Calculated properties

We ran rev-vdW-DF2 on triclinic C20Br14N4 (space group P-1) (at 3 GPa) and found that its calculated band gap is 1.10 eV.

When ScNbO4 (space group Cmmm) is calculated with PBEsol, the mean electron mass is 0.82 electron masses.

We ran PBEsol+SOC on LaAlSi2 (space group P-3m1) and found that its calculated band gap is 0.00 eV.

We ran PBEsol on Sn3Ge5S8 (space group Cm) and found that its volume is 20.8 Å³ per atom.

When orthorhombic NbCu2 (space group Immm) is calculated with r2SCAN, the density of states within about 0.2 eV of the Fermi level is 0.424 states/eV per atom and the mean Fermi velocity is 4.410 10⁵ m/s.

We ran LDA on cubic Kr (space group Fm-3m) (at 8 GPa) (remark: doubtful) and found that its mean electron mass is 0.31 electron masses. In experiments on Kr (solid, Fm-3m) at ambient pressure, the electron mass is 0.5 m_e (from Wannier series of methyl iodide impurity, impurity absorption spectra).

We ran HSE06+D3 on monoclinic C20H18 (space group C2) and found that its mean electron mass is 3.13 electron masses.

When trigonal Ba3Mg2Cu2As4 (space group P-3m1) is calculated with r2SCAN, the calculated smallest direct gap is 0.870 eV.

We ran LDA on tetragonal WRu2Ni (space group P4/mmm) (remark: without LO-TO splitting) and found that its top optical phonon is 235 cm⁻¹.

We ran rVV10 on orthorhombic Nb2Ni (space group Fmmm) and found that its energy of formation is -0.11 eV per atom.

We ran SOGGA on V5C3P2 (space group R-3m) (on the lattice of Ti5C3P2) and found that its density of states within about 0.2 eV of the Fermi level is 0.729 states/eV per atom.

We ran LDA on rhombohedral KAlSnPbO6 (space group R3) and found that its volume is 12.4 Å³ per atom.

We ran PET-OMat-S (machine-learned potential) on ZrAuSb (space group Pnma) and found that its bulk modulus is 93 GPa.

We ran HSE06 on Ga3AlBSb5 (space group R3m) (+3% biaxial strain in the (0001) plane) and found that its volume is 28.0 Å³ per atom.

We ran SCAN on beta-UCdO4 and found that its volume is 14.2 Å³ per atom. Measurements on it find a volume of 14.09 Å³/atom (diffraction).

We ran rVV10 on triclinic C26H12Se8 (space group P-1) and found that its volume is 13.6 Å³ per atom.

When trigonal K2AlF6 (space group P-3m1) (at 10 GPa) is calculated with PBEsol, the density of states within about 0.2 eV of the Fermi level is 1.267 states/eV per atom.

When SrCu2O2 (space group I41/amd) (-2% biaxial strain in the (100) plane) is calculated with HSE06, the calculated band gap is 3.21 eV. Experimentally, SrCu2O2 (I41/amd) has an optical gap of 3.34 eV (at an unstated temperature, by spectroscopic ellipsometry, on a polycrystal).

We ran r2SCAN+SOC on rhombohedral Ba4AgAu2Bi (space group R-3m) and found that its density of states within about 0.4 eV of the Fermi level is 0.549 states/eV per atom.

We ran EAM (force field) on Ag2Al (space group Cmmm) (-1% uniaxial strain along [010]) (remark: doubtful: it relaxed to a cell whose proportions differ from the given one's by over 8%) and found that its energy relative to the unstrained cell is 0.291 meV/atom and its uniaxial stress, positive in tension is -0.557 GPa.

We ran HSE06 on FeMn2PtNi4 (space group Pmmm) (remark: not the ground state; doubtful: it relaxed to a cell whose proportions differ from the given one's by over 8%) and found that its density of states within about 0.2 eV of the Fermi level is 0.267 states/eV per atom, its spin polarisation near the Fermi level is -12.40 % and its largest spin moment on one atom is 4.077 μB.

We ran HSE06+D3 on alpha-CF4 (space group C2/c) (at 2 GPa) and found that its density is 2.576 g/cm³, its mean distance to the nearest neighbour is 1.324 Å, its shortest distance from C to its first shell of neighbours is 1.323 Å and its longest distance from C to its first shell of neighbours is 1.324 Å.

When monoclinic Cd2SO4 (space group P2/c) is calculated with r2SCAN, the mean electron mass is 0.37 electron masses.

When orthorhombic LaSmRh4Si4 (space group Cmmm) (biaxially strained by -1% in the (010) plane) is calculated with PBEsol, the longest distance from Rh to its first shell of neighbours is 2.382 Å and the strain normal to the (010) plane is 0.925 %.